Computed values

With GGA-PBEsol, we obtain for NbTa2Mo (Fm-3m, no. 225) an electronic density of states near the Fermi level (within about 0.2 eV) of 1.071 states/eV per atom, an average band velocity magnitude at E_F of 6.036 10⁵ m/s, a Drude plasma energy ħω_p averaged over directions of 8.560 eV and an orientation-averaged ρλ product of 4.826 10⁻¹⁶ Ω m².

With HSE, we obtain for MoNi2 (P6/mmm, no. 191) a θ_D^el of 460.3 K.

Calculations on HfO2 (P-3m1, no. 164) with DFT-LDA yield a minimum optical phonon frequency ω_min at the Γ point (imaginary modes negative) of 307.4 1/cm.

With vdW-DF, we obtain for LaTaO4 (C2/c, no. 15) a calculated band gap of 4.1 eV.

With HSE, we obtain for Mg2Zn3S2Te3 (R3m, no. 160) a calculated E_g (direct) of 1.593 eV.

With r²SCAN, we obtain for RbMgAgTe2 (I-4m2) (-0.5% uniaxial strain along [001]) a lattice constant a of 4.555 angstrom, a unit-cell parameter c of 15.52 angstrom, a density of 4.877 g/cm^3, a mean nearest-neighbour (NN) spacing of 3.062 angstrom, a d_min(Te–first shell) of 2.858 angstrom and a longest center-to-vertex distance in the Te coordination polyhedron of 2.858 angstrom.

With r²SCAN, we obtain for Cd2Mg2S3Te (R3m, no. 160) a density of 3.933 g/cm^3, a mean nearest-neighbour (NN) spacing of 2.520 angstrom, a lattice constant a of 4.196 angstrom, a unit-cell parameter c of 41.31 angstrom and a ⟨d⟩ from the Mg site to its 4 NNs of 2.502 angstrom.

With r²SCAN, we obtain for ZnMoO4 (I41/a, no. 88) an atomic volume of 11 Å^3/atom. Experimentally, ZnMoO4 (P-1) has a volume of 14.27 Å³/atom (diffraction).

With PET-OMat-S (machine-learned potential), we obtain for HfTiMoZn (P4mm, no. 99) a c44 of 23.20 GPa, a ν_VRH of 0.371, a longitudinal wave speed c_L in a polycrystal of 4.182 km/s, a polycrystalline shear wave velocity of 1.891 km/s and a θ_D^el of 245.7 K.

With GGA-PBEsol, we obtain for BaCaBiAsO6 (R3, no. 146) (lattice fixed to that of BaCaBiSbO6) a minimum optical phonon frequency ω_min at the Γ point (imaginary modes negative) of 91.00 1/cm, an average electronic part of the relative permittivity of 5.873, a static refractive index n(0) averaged over directions of 2.424 and a birefringence Δn (n_e − n_o) of -0.123.

Calculations on Al2CO (I-42d) (+2% uniaxial strain along [100]) with HSE06+BSE yield an index of refraction at 589 nm (excitons included) of 2.443. Measurements on unstrained Al2CO (hexagonal, P63mc) find a refractive index of 2.16 (at 589 nm, along c).

Calculations on SrH2SeS (P3m1, no. 156) with r2SCAN+D3(BJ) yield an atomic volume of 23 Å^3/atom.

With WC, we obtain for SrCaNI (P-3m1, no. 164) ((0001) biaxial strain, ε_∥ = -1.5%, ε_⊥ = 0) a calculated E_g (direct) of 2.031 eV.

With r2SCAN+D3(BJ), we obtain for AuPS2 (Pm, no. 6) ((100) biaxial strain, ε = +2%) a strain energy of 6.633 meV/atom and an average in-plane stress (σ_xx + σ_yy)/2 (tensile > 0) of 2.372 GPa.

Calculations on Mg2CdZn2O5 (R3m, no. 160) with r²SCAN yield a harmonic average of the effective mass of holes over crystal directions of 0.794 mₑ.

With MS-PBEl, we obtain for Pd4AlGa3 (Im-3m, no. 229) an atomic volume of 14 Å^3/atom.